r2SCAN+U predicts that Ca<sub>3</sub>Fe<sub>3</sub>O<sub>8</sub> in Cm, monoclinic has a volume of 11.7 Å³/atom.
PBE predicts that Ba3BeS4 in I-43m has a density of 4.35 g/cm³, an energy above competing phases of 236 meV/atom and a cohesive energy of 4.33 eV/atom.
r2SCAN predicts that WBe2 in Fd-3m has a volume of 10.4 Å³/atom.
r2SCAN gives NaIrAsO<sub>6</sub> in P312, trigonal a calculated band gap of 0.46 eV.
r2SCAN gives LuCo6Ge6 in P6/mmm a formation energy of -0.20 eV/atom.
PBEsol, harmonic gives CaCdZn in P-6m2, hexagonal a lowest optical phonon at Γ (negative if imaginary) by PBEsol of 92 cm⁻¹, a highest phonon at Γ without the LO shift by PBEsol of 158 cm⁻¹, a lowest phonon among the waves that double the cell (negative if imaginary) by PBEsol of -41 cm⁻¹, a most imaginary phonon (negative, or 0 if there is none) by PBEsol of -41 cm⁻¹ and a top of the phonon spectrum by PBEsol of 211 cm⁻¹.
r2SCAN gives GdBiThO<sub>2</sub> in Cmcm, orthorhombic a density of 10.14 g/cm³, an energy above competing phases of 28 meV/atom and a cohesive energy of 6.51 eV/atom.
HSE06 gives BaCO<sub>3</sub> in I4<sub>1</sub>, tetragonal a magnetic moment of 0.00 μB/atom.
r2SCAN predicts that CaReSiO<sub>5</sub> in C2/c, monoclinic has an energy above competing phases of 78 meV/atom.
r2SCAN predicts that W<sub>8</sub>Os<sub>2</sub>C<sub>7</sub> in R-3m, rhombohedral has a density of 16.92 g/cm³, an energy above competing phases of 64 meV/atom, a cohesive energy of 7.93 eV/atom and a states at Fermi level of 0.26 per eV per atom.
PBE predicts that ErAuGe in P6<sub>3</sub>mc, hexagonal has a formation energy of -0.82 eV/atom.
r2SCAN+U predicts that SrMnIrO6 in P312 has a volume of 13.3 Å³/atom.
r2SCAN+rVV10 predicts that CsSbO2 in C2/c has a volume of 23.1 Å³/atom.
r2SCAN gives Fe<sub>2</sub>Ir in P-3m1, trigonal a magnetic moment of 2.33 μB/atom.
r2SCAN0 predicts that NaLi(BF<sub>4</sub>)<sub>2</sub> in Ima2, orthorhombic has a calculated band gap of 12.01 eV.
PBE gives CsTaB<sub>2</sub>O<sub>6</sub> in Pmn2<sub>1</sub>, orthorhombic a formation energy of -2.59 eV/atom.
HSE06 gives KLi<sub>2</sub>As in Pmmn, orthorhombic a calculated least direct gap of 1.38 eV.
r2SCAN+rVV10 gives B2SeS in Pmn21 a volume of 14.1 Å³/atom.
r2SCAN predicts that antifluorite Li2S in Fm-3m has a volume of 15.4 Å³/atom. Experiment gives Li2S (Fm-3m) a volume of 15.62 Å³/atom (diffraction).
r2SCAN+U gives HgMo<sub>2</sub>F<sub>6</sub> in Fm-3m, cubic a volume of 16.2 Å³/atom.
r2SCAN gives Tl<sub>2</sub>AlF<sub>5</sub> in Cmcm, orthorhombic a volume of 18.2 Å³/atom. Experiment gives it a volume of 19.32 Å³/atom (diffraction).
PBE gives NaC in I41/acd a calculated band gap of 3.41 eV.
r2SCAN predicts that CsCu2VSe4 in Pma2 has a magnetic moment of 0.00 μB/atom.
r2SCAN predicts that Pb2SnF6 in P3 has a formation energy of -2.46 eV/atom.
r2SCAN+rVV10 predicts that NaTlBaO<sub>3</sub> in C2/c, monoclinic has a calculated band gap of 1.57 eV.
r2SCAN+D4 predicts that W3TeI4 in P-1 has a volume of 31.0 Å³/atom.
DD-RSH-CAM with spin-orbit coupling gives TlCaCl<sub>3</sub> in Cmcm, orthorhombic a calculated excess of the least direct gap over the band gap by DD-RSH-CAM of 0.28 eV.
PBE gives Mn2FeSn in P21/m a density of 8.25 g/cm³, an energy above competing phases of 114 meV/atom, a cohesive energy of 3.86 eV/atom and a states at Fermi level of 0.68 per eV per atom.
r2SCAN+rVV10 gives Cr<sub>2</sub>CClF in P2/m, monoclinic a calculated band gap of 1.58 eV.
r2SCAN+U gives MnFeO<sub>3</sub>(OH) in Pm, monoclinic a bulk modulus of 182 GPa.
r2SCAN+U+rVV10 predicts that LiMnO<sub>2</sub> in P2<sub>1</sub>, monoclinic has a density of 4.20 g/cm³ and an energy above competing phases of 56 meV/atom. In the lab, LiMnO2 (orthorhombic, Pmmn) shows a density of 4.2 g/cm³.
r2SCAN+rVV10 predicts that CrThO<sub>4</sub>(IO<sub>3</sub>)<sub>2</sub> in P2<sub>1</sub>2<sub>1</sub>2<sub>1</sub>, orthorhombic has a formation energy of -1.62 eV/atom.